{"compound": "Al6 Nb3 Ni2 W1", "space_group": "R3m", "method": "PET-OMat-S (machine-learned potential)", "transverse sound velocity v_t of the polycrystalline aggregate [km s⁻¹]": 3.927, "elastic Debye temperature θ_D [K]": 527.8}
{"compound": "In2 N4 Sc1 Y1", "space_group": "I-4m2", "method": "TPSS", "remark": "doubtful", "hole conductivity effective mass (directional harmonic mean) [m_e]": 0.830}
{"compound": "Cr1 Ga4", "space_group": "Im-3m", "method": "r²SCAN", "average volume per atom [Å^3/atom]": 17.6}
{"compound": "C1 Ge2 Si1", "space_group": "P-4m2", "method": "LDA", "average volume per atom [Å^3/atom]": 16.0}
{"compound": "Pd1 Rh1", "space_group": "R-3m", "method": "r²SCAN", "basal-plane ρ_e-ph at room temperature [μΩ cm]": 10.15, "phonon-limited resistivity along the c axis at room temperature [μΩ cm]": 8.601, "λ_e-ph": 0.430, "electron mean free path λ (300 K) [nm]": 5.190}
{"compound": "Ag2 Li1 Nb1 S2 Se2", "space_group": "P2", "method": "PET-OMat-S (machine-learned potential)", "average volume per atom [Å^3/atom]": 29.0}
{"compound": "Co1 Ni7", "space_group": "Fm-3m", "system": "fixed CoIr₇ cell", "method": "PET-OMat-S (machine-learned potential)", "frequency of the lowest Γ-point optical mode (negative values denote imaginary frequencies) [cm-1]": 72.75}
{"compound": "As2 La3 P1", "space_group": "Immm", "method": "HSE06", "frequency of the lowest Γ-point optical mode (negative values denote imaginary frequencies) [cm-1]": 96.53}
{"compound": "Al2 Ga1 P1 Sb2", "space_group": "Imm2", "method": "HSE06", "calculated band gap E_g [eV]": 1.11}
{"compound": "Fe1 Sb2", "space_group": "I4/mcm", "method": "HISS", "calculated band gap E_g [eV]": 0.00, "experiment": "Fe1 Sb2 (Pnnm): band gap = 0.03 eV (single crystal, thermally activated resistivity)"}
{"compound": "SrScIn", "space_group": "P4/nmm", "method": "PET-OMAD-S (machine-learned potential)", "remark": "without LO-TO splitting", "ω_max(Γ) [cm-1]": 185}
{"compound": "Rb1 Se4 Tl1 Y2", "space_group": "P-6m2", "method": "HSE06", "calculated E_g (direct) [eV]": 3.328, "hole conductivity effective mass (directional harmonic mean) [m_e]": 0.708}